Within r²SCAN, Ga8Pt5NiSr2 in Cm (mid pair) is found to have a shortest distance between the two Ni atoms of 4.082 Å.

Within optB88-vdW, a (010) slab of NbHf2VC4 in C2/m (4.7 Å thick layer) is found to have a work function of 4.12 eV.

Within SG4, a (100) slab of Y4SiGeS2 in I-4m2 (8.5 Å thick layer) is found to have a work function of 3.54 eV.

Within r²SCAN, a (110) slab of AlZnIr2 in Fm-3m (10.6 Å thick layer) is found to have a work function of 5.00 eV.

The (010) surface of TiV2C2 in Immm (8.0 Å film) was studied in r²SCAN, where its surface energy equals 2.34 J/m2.

In4MgSr5 in P4/mmm was studied in PET-OMat-S (machine-learned potential) (remark: doubtful: it relaxed to a cell whose proportions differ from the given one's by over 8%), where its bulk modulus equals 27 GPa.

A tin substitutional on magnesium (SnMg) in IrRuMgGe in F-43m (1/8 substitution) was studied in TM (remark: doubtful: it includes the strain energy of another functional's geometry), where its substitution energy equals 0.02 eV.

Mo3Sb in Pm-3n was studied in r²SCAN, where its Poisson's ratio (Hill average) equals 0.308, its longitudinal speed of sound in a polycrystal equals 6.034 km/s, its transverse speed of sound in a polycrystal equals 3.178 km/s and its elastic Debye temperature equals 415.3 K.

Be substituting for Zn in wurtzite ZnO in P63mc (1 in 18) was studied in DSH, where its calculated widest gap near the Fermi level equals 3.371 eV and its calculated gap between filled and empty levels equals 3.371 eV. In the lab, undoped ZnO (P63mc) shows a band gap of 3.2 eV (bulk).

Within r²SCAN+SOC, Al3AuSc2 in R-3m is found to have a density of states within about 0.4 eV of the Fermi level of 0.659 states/eV per atom.

An arsenic substitutional on sulfur (AsS) in TaRb2SCl5 in I4mm (1/4 substitution) was studied in PBEsol, where its net spin moment of the cell equals 1 μB and its largest spin moment on one atom equals 0.338 μB.

W2ZrO8 in C2/c was studied in PBEsol, where its volume equals 12.7 Å³/atom. As measured, W2ZrO8 (P213) has a volume of 17.44 Å³/atom (diffraction).

The neutral antimony vacancy (VSb) (site 2 of 7) in Ga6InSb7 in P1 (pure-element reservoirs, 28-atom supercell) was studied in PET-OMat-S (machine-learned potential), where its formation energy equals 1.99 eV.

Within PBEsol, a (001) slab of Pt4CaGe2 in P42/mnm (9.8 Å thick layer) (remark: doubtful) is found to have a density of states within about 0.2 eV of the Fermi level of 0.411 states/eV per atom.

CoNi3 in I4/mmm was studied in HSE06 (remark: doubtful: the run may have ended in a false, metastable or unconverged electronic or spin state), where its magnetic moment equals 1.07 μB/atom. Measurements on Co0.25Ni0.75 (alloy, Fm-3m) find a saturation moment per atom of 0.89 μB.

A (10-10) slab of Al2Zr6P in P-62m (13.0 Å thick layer) was studied in PBEsol, where its surface energy equals 1.96 J/m2.

Pt3Ba2 in Cmce was studied in HSE06, where its density of states within about 0.2 eV of the Fermi level equals 0.238 states/eV per atom.

A (110) slab of In2Y3Sr in Pmc21 (14.0 Å thick layer) was studied in r²SCAN (remark: doubtful: it includes the strain energy of another functional's geometry), where its surface energy equals 1.04 J/m2.

Lu substituting for U in UAl2 in Fd-3m (1 in 8) was studied in HISS (remark: doubtful: the cells may be in different spin or electronic states, so their differences needn't come from the stated change), where its density of states within about 0.4 eV of the Fermi level equals 0.459 states/eV per atom, its spin polarisation near the Fermi level equals 8.95 %, its net spin moment of the cell equals 19.24 μB and its largest spin moment on one atom equals 2.672 μB.

A (101) slab of Sn2V in I4/mcm (8.3 Å thick layer) was studied in HSEsol, where its calculated band gap equals 0.00 eV.

Within PBEsol, the neutral copper vacancy (VCu) (site 3 of 5) in Cu15Ni in P-6m2 (supercell size: 48 atoms, chemical potential limit: Cu-rich) is found to have a formation energy of 1.44 eV.

A (110) slab of ordered Hf0.8Ti0.2N in I4/m (10.0 Å thick layer) was studied in r²SCAN, where its work function equals 2.70 eV.

Within HSE06, a (11-20)-oriented film of Ni2ScLaSi2 (around 8 Å in thickness, indices relative to the ordered structure's axes, outermost La exchanged for Y) is found to have a calculated band gap of 0.00 eV.

A (100) slab of Ni2CoV2Si4 in I4mm (3.8 Å thick layer) was studied in MACE-MPA-0 (machine-learned potential), where its surface energy equals 1.37 J/m2.

Within HSE06, a cadmium substitutional on gallium (CdGa) in Ga2Os in Fddd (1/24 substitution) is found to have a substitution energy of 2.38 eV.

Within r²SCAN, Mn substituting for W (next to 6 Mo and 2 W) in W5Mo7 in C2/m (1 in 15) (remark: doubtful) is found to have a net spin moment of the cell of 2.905 μB.

Within PBEsol, Fr2HCl in R-3m is found to have a calculated band gap of 2.60 eV.

Within MS0, Al3NiPtPdZr3 in P-6 is found to have a density of states within about 0.4 eV of the Fermi level of 0.480 states/eV per atom.

Within HSE06, the (110) surface of Mg5Zn in P4/mmm (8.9 Å film) is found to have a work function of 3.76 eV.

The (010) surface of Y6PSe3S2 in C2/m (17.7 Å film) was studied in r²SCAN+rVV10, where its density of states within about 0.2 eV of the Fermi level equals 0.431 states/eV per atom.

Within PBEsol, Ga2Au3Y in C2/m is found to have a formation energy of -0.58 eV/atom.

Within LDA, the neutral oxygen vacancy (VO) (next to 3 Sc and 1 Y) in Sc2Y4O9 in C2/m (pure-element reservoirs, 30-atom supercell) (remark: doubtful: it includes the strain energy of another functional's geometry) is found to have a formation energy of 6.89 eV.